Simulation summary

- LuSH (P4/nmm), neutral H interstitial, 24-atom cell: DFT (PBE) calculated widest gap near the Fermi level 0.535 eV, calculated gap between filled and empty levels 0.000 eV
- α-BeCl2 (Ibam): DFT (r2SCAN) calculated widest gap near the Fermi level 7.041 eV, calculated gap between filled and empty levels 7.041 eV
- In2GaAlO6 (P-6m2): PBE+D3 calculated widest gap near the Fermi level 1.883 eV, calculated gap between filled and empty levels 1.883 eV
- GeSiN₂O (Cm, No. 8), substitutional B impurity at the Si site, 1 out of 6: DFT (PBE) calculated widest gap near the Fermi level 3.143 eV, calculated gap between filled and empty levels 0.104 eV
- ZnHgMgTe₃ (P3m1, No. 156): HSE06@PBE calculated widest gap near the Fermi level 1.178 eV, calculated gap between filled and empty levels 1.178 eV
- Sn₂Pb₃S₅ (C2/m, No. 12), neutral S self-interstitial, cell size N_atoms = 30: DFT (r2SCAN) calculated widest gap near the Fermi level 0.661 eV, calculated gap between filled and empty levels 0.661 eV
- Al3As2Sb (Imm2): HSE06@PBE calculated widest gap near the Fermi level 1.626 eV, calculated gap between filled and empty levels 1.626 eV
- GeSi₃O₈ (Pmmm, No. 47), substitutional Cl impurity at the O site (site 4 of 4), 12.5% Cl-doped: DFT (PBE) calculated widest gap near the Fermi level 1.908 eV, calculated gap between filled and empty levels 0.000 eV
- GaIn6P7 (R3m): r2SCANh calculated widest gap near the Fermi level 1.395 eV, calculated gap between filled and empty levels 1.395 eV
- Zn₄CdS₅ (Cm, No. 8): HSE06@PBE calculated widest gap near the Fermi level 2.710 eV, calculated gap between filled and empty levels 2.710 eV; vs experiment: Zn4CdS5 (alloy, F-43m): band gap 3.25 eV (film, 190 nm, optical absorption)
- In3Al3As5Sb (Cm): HSEsol calculated widest gap near the Fermi level 1.036 eV, calculated gap between filled and empty levels 1.036 eV
- wurtzite aluminum nitride, neutral O interstitial, cell size N_atoms = 36: DFT (PBE) calculated widest gap near the Fermi level 3.877 eV, calculated gap between filled and empty levels 3.877 eV; vs experiment: undoped AlN (wurtzite, P63mc): band gap 6.2 eV (300 K, direct)
- germanium nitride (Ge₃N₄) (I4̄3d, No. 220), neutral missing N atom, cell size N_atoms = 28: AM05 calculated widest gap near the Fermi level 0.744 eV, calculated gap between filled and empty levels 0.000 eV
- LiBGeO₄ (I4̄, No. 82): HSE06@PBE calculated widest gap near the Fermi level 6.435 eV, calculated gap between filled and empty levels 6.435 eV
- SrCa3F8 (Pm-3m), O substituting for F, 6.25% O: HSE06@PBE calculated widest gap near the Fermi level 4.235 eV, calculated gap between filled and empty levels 3.482 eV, net spin moment of the cell 1 μB, largest spin moment on one atom 0.494 μB
- ZnMgO₂ (Cm, No. 8), substitutional Se impurity at the O site (site 1 of 8), 1 out of 16: B3LYP calculated widest gap near the Fermi level 2.569 eV, calculated gap between filled and empty levels 2.569 eV; vs experiment: ZnMgO2 (alloy, P63mc): band gap 4.5 eV (film)
- ZnTe (F-43m): DFT (PBE) calculated widest gap near the Fermi level 1.073 eV, calculated gap between filled and empty levels 1.073 eV; vs experiment: band gap 2.3 eV (bulk)
- 3C-silicon carbide (F4̄3m, No. 216), neutral Li interstitial, cell size N_atoms = 54: DFT (PBEsol) calculated widest gap near the Fermi level 1.227 eV, calculated gap between filled and empty levels 0.000 eV; vs experiment: undoped SiC (3C, F-43m): band gap 2.2 eV (bulk)
- beryllium bromide (BeBr₂) (Ibam, No. 72), substitutional B impurity at the Be site, 25% B-doped: HSE06@PBE (remark: doubtful: the cells may differ in a second way, such as a distortion that only some of them made, so their differences needn't come from the stated change) calculated widest gap near the Fermi level 2.623 eV, calculated gap between filled and empty levels 1.411 eV
- cubic SrTiO3 (Pm-3m), Cl substituting for O, 1 in 24: PBE+U calculated widest gap near the Fermi level 2.002 eV, calculated gap between filled and empty levels 0.000 eV; vs experiment: undoped SrTiO3 (Pm-3m): band gap 3.2 eV (powder, photoelectrochemical photocurrent spectrum)
- AlGaN₂ (Cm, No. 8), neutral missing Ga atom (site 1 of 3), cell size N_atoms = 36: DFT-LDA calculated widest gap near the Fermi level 2.232 eV, calculated gap between filled and empty levels 0.234 eV
- Ta₂ZrCaO₈ (C2, No. 5): PBE0@PBE calculated widest gap near the Fermi level 6.213 eV, calculated gap between filled and empty levels 6.213 eV
- CdSbS₂Cl (Pnma, No. 62), substitutional Se impurity at the Cl site, 25% Se-doped: HSE06+D3(BJ) calculated widest gap near the Fermi level 1.413 eV, calculated gap between filled and empty levels 0.000 eV, net spin moment of the cell 1 μB, largest spin moment on one atom 0.540 μB
- half-Heusler TiPtGe (F-43m), Co substituting for Pt, 1 in 8: DFT (PBEsol) calculated widest gap near the Fermi level 0.863 eV, calculated gap between filled and empty levels 0.000 eV
- SnHfO₄ (Cmmm, No. 65), substitutional F impurity at the O site (next to 2 Hf and 1 Sn), doped with 6.25% fluorine and biaxially strained by +3% in the (001) plane (tetragonal {001}): DFT-LDA calculated widest gap near the Fermi level 1.946 eV, calculated gap between filled and empty levels 0.000 eV
- W₂SeTe₃ (P3m1, No. 156): rev-vdW-DF2 calculated widest gap near the Fermi level 0.724 eV, calculated gap between filled and empty levels 0.724 eV
- Hf₂GeSiO₈ (I4̄, No. 82), substitutional Nb impurity at the Hf site (site 1 of 2), 1 out of 4: DFT (PBEsol) calculated widest gap near the Fermi level 3.028 eV, calculated gap between filled and empty levels 0.748 eV
- Ge₂Si (C2/m, No. 12): DFT (PBEsol) calculated widest gap near the Fermi level 0.424 eV, calculated gap between filled and empty levels 0.424 eV
- β-silicon nitride (P6₃/m, No. 176), neutral O interstitial, cell size N_atoms = 28: DFT-LDA calculated widest gap near the Fermi level 3.529 eV, calculated gap between filled and empty levels 3.529 eV; vs experiment: undoped Si3N4 (amorphous): band gap 5.0 eV (approximate value)
- Hf₃S₅Se (P3m1, No. 156), substitutional Cl impurity at the S site (site 1 of 5), 1 out of 20: r2SCAN+D3(BJ) (remark: doubtful) calculated widest gap near the Fermi level 0.955 eV; vs experiment: undoped Hf3S5Se (alloy, P-3m1): band gap 1.73 eV (300 K, optical absorption edge)
- SnGeO₄ (P3̄m1, No. 164), neutral missing Sn atom, cell size N_atoms = 24: rVV10 calculated widest gap near the Fermi level 0.409 eV, calculated gap between filled and empty levels 0.000 eV
- Al₃P₂As (C222, No. 21): DFT (PBEsol) calculated widest gap near the Fermi level 1.213 eV, calculated gap between filled and empty levels 1.213 eV